| crystal | case | theory | volume [Å³ per atom] | measured |
|---|---|---|---|---|
| fct FePt | at 1.5 GPa | PBEsol | 13.3 | FePt (P4/mmm) at ambient pressure: volume = 13.80 Å³/atom (diffraction) |